Simulation summary

DFT (PBE) gives a two-dimensional crystal of vanadium diselenide (in-plane strain: +1.6%, biaxial) (remark: not the ground state) a work function of 5.06 eV. r2SCAN meta-GGA predicts that tetragonal La2Ag4TlCd (P4/mmm, No. 123) (+5.4% [001]/[110] shear strain) has a density of states within about 0.2 eV of the Fermi level of 0.624 states/eV per atom, an energy relative to the unstrained cell of 2.990 meV/atom and a shear stress of 0.722 GPa. DFT (PBEsol) predicts that hexagonal cerium(III) phosphate (P6_222, No. 180) has a net magnetic moment of 0.17 μB/atom. PET-OMat-S (machine-learned potential) gives trigonal NaAgCl2 (P-3m1, No. 164) a formation energy of -1.26 eV/atom. GW (G₀W₀@PBE) gives tetragonal CaAl2ZrO6 (P4/mmm, No. 123) a calculated band gap of 3.20 eV. DFT (PBE) predicts that MgZnTe2 (P3m1) has a density of 4.476 g/cm³, a mean distance to the nearest neighbour of 2.725 Å, a lattice constant a of 4.472 Å, a lattice constant c of 14.77 Å and a mean distance from the Te site to its 4 nearest neighbours of 2.750 Å. r2SCAN meta-GGA gives rhombohedral LaYLu2O6 (R32, No. 155) (external pressure of 8 GPa) a hole mass (harmonic mean over directions) of 0.968 m_e. DFT-LDA gives rhombohedral Y2InGaO6 (R3, No. 146) (external pressure of 16 GPa) a volume of 11.4 Å³/atom. PET-OMat-S (machine-learned potential) gives MnPdNi6 (P4/mmm) a shear modulus (Hill average) of 82.07 GPa, a Young's modulus (Hill average) of 213.4 GPa, an elastic constant C11 of 240.6 GPa, an elastic constant C12 of 152.1 GPa, an elastic constant C13 of 142.6 GPa and an elastic constant C33 of 244.7 GPa. r2SCAN meta-GGA gives monoclinic Zr2NbCN2 (Cm, No. 8) (ordered Cm structure with 44% unlike-atom pairs) a calculated band gap of 0.00 eV. PET-MAD-S 1.6 (machine-learned potential) gives cubic LiCaTl2 (F-43m, No. 216) an elastic constant C11 of 24.94 GPa, an elastic constant C12 of 33.63 GPa and an elastic constant C44 of -3.32 GPa. PET-MAD-S 1.6 (machine-learned potential) gives ScIn3N4 (Cm) a formation energy of -0.56 eV/atom. DFT-LDA predicts that WTiS3Te (P3m1) has a density of states within about 0.2 eV of the Fermi level of 0.695 states/eV per atom and a largest spin moment on one atom of 0.001 μB. HSE06 hybrid DFT predicts that O3-NaVO2 ((001) plane strained biaxially by +3%) (remark: not the ground state) has a largest spin moment on one atom of 1.855 μB. As measured, unstrained NaVO2 (C2/m) has an ordered moment of 0.98 μB (powder, for V). DFT (PBEsol) predicts that Sr2RuPbO6 (P4/mmm) (on the lattice of Ba2RuPbO6) (remark: doubtful) has a density of states within about 0.2 eV of the Fermi level of 0.188 states/eV per atom and a spin polarisation near the Fermi level of -36.22 %. r2SCAN meta-GGA gives Ga2AlP2Sb (P3m1) (remark: doubtful: the gap is so narrow that the bands may be inverted) a mean electron effective mass of 0.14 m_e. r2SCAN+D3(BJ) gives cubic gallium(II) selenide (Fm-3m, No. 225) a formation energy of -0.41 eV/atom. As measured, GaSe (phase not stated) has a formation enthalpy of -0.759 eV/atom (298 K, combustion calorimetry). TPSS predicts that orthorhombic PtCu (Pmmn, No. 59) has a density of states within about 0.2 eV of the Fermi level of 0.770 states/eV per atom and a mean Fermi velocity of 3.655 10⁵ m/s. DFT (PBE) gives B2 NiGa a volume of 12.4 Å³/atom. In experiments on it, the volume is 12.09 Å³/atom (diffraction). RPBE predicts that monoclinic Nb3V2N5 (C2/m, No. 12) (remark: not the ground state) has a density of states within about 0.2 eV of the Fermi level of 0.607 states/eV per atom, a spin polarisation near the Fermi level of 29.51 % and a largest spin moment on one atom of 1.067 μB. GW (G₀W₀@PBEsol) gives half-Heusler niobium iron antimonide (+4.5% uniaxial strain parallel to [001]) a calculated smallest direct gap of 0.792 eV. r2SCAN meta-GGA gives monoclinic ordered PbGe0.5Si2.5 (Cm, No. 8) a shortest distance from Si to its first shell of neighbours of 2.413 Å and a longest distance from Si to its first shell of neighbours of 2.618 Å. DFT (PBEsol) predicts that tetragonal LuYAl2O6 (P4/mmm, No. 123) has a volume of 9.9 Å³/atom. DFT (PBE) predicts that a sheet of HfVS4 has a work function of 5.78 eV.